Calculated properties

1. In2NiSn (space group Fm-3m): DFT (PBEsol) (remark: doubtful: it includes the strain energy of another functional's geometry) energy of formation 0.30 eV per atom
2. ScTaO4 (space group C2/c): DFT (PBEsol) (remark: doubtful: it includes the strain energy of another functional's geometry) energy of formation -3.23 eV per atom
3. SnBiSbTe4 (space group R3m): DFT-LDA (remark: doubtful: it includes the strain energy of another functional's geometry) energy of formation -0.14 eV per atom
4. Re2Mo2S5Se3, sheet: PET-MAD-S 1.6 (machine-learned potential) energy of formation -0.61 eV per atom
5. orthorhombic CrMnTe2 (space group Imm2): DFT (PBE) energy of formation -0.07 eV per atom
6. rhombohedral MnO9P3Rb (space group R3): PBE+U energy of formation -2.66 eV per atom
7. PbZnTe2 (space group R-3m): DFT (PBEsol) energy of formation -0.23 eV per atom
8. tetragonal Mn3Sn (space group I4/mmm): SevenNet-l3i5 (machine-learned potential) (remark: doubtful: it relaxed to a cell whose proportions differ from the given one's by over 8%) energy of formation 0.13 eV per atom
9. Ga3AlN3As (space group R3m): DFT (PBEsol) energy of formation -0.45 eV per atom
10. hexagonal LuSn6W6 (space group P6/mmm): PET-OMat-S (machine-learned potential) energy of formation 0.21 eV per atom
11. hexagonal CrN2Ta (space group P-6): LAK (remark: doubtful: it includes the strain energy of another functional's geometry) energy of formation -0.67 eV per atom
12. Sn6C5Ge (space group Pmm2): r2SCAN meta-GGA energy of formation 0.71 eV per atom
13. V6CN2 (space group P312): DFT (PBE) (remark: doubtful: it includes the strain energy of another functional's geometry) energy of formation -0.84 eV per atom
14. Pb5STe4 (space group I4/mmm): vdW-DF-C09 energy of formation -0.45 eV per atom
15. dyscrasite (Ag3Sb) (space group Pmm2): AM05 (remark: doubtful: it includes the strain energy of another functional's geometry) energy of formation 0.08 eV per atom [experiment: formation enthalpy -0.5199 kJ/mol (powder, EMF)]
16. ScInN2 (space group R-3m): SCAN (remark: doubtful: it includes the strain energy of another functional's geometry) energy of formation -1.02 eV per atom
17. orthorhombic Cd3Mg3S5Se (space group Pmm2): RPBE energy of formation -0.94 eV per atom
18. cubic Hf3InN4 (space group Pm-3m): LAK (remark: doubtful: it includes the strain energy of another functional's geometry) energy of formation -1.20 eV per atom
19. hexagonal MoN2Zr (space group P-6m2): PET-MAD-S 1.6 (machine-learned potential) energy of formation -1.03 eV per atom
20. cubic ILiO6Pb2 (space group Fm-3m): MACE-MPA-0 (machine-learned potential) energy of formation -1.14 eV per atom
21. monoclinic PtS4Ta (space group P2/m): PBE+D3(BJ) energy of formation -0.66 eV per atom
22. tetragonal CuPTe2 (space group P-4m2): SevenNet-0 (machine-learned potential) energy of formation 0.07 eV per atom
23. monoclinic Ni3Pd3Sn2 (space group Pm): WC energy of formation -0.27 eV per atom
24. trigonal Al2GaInN4 (space group P3m1): PET-OMAD-S (machine-learned potential) energy of formation -0.82 eV per atom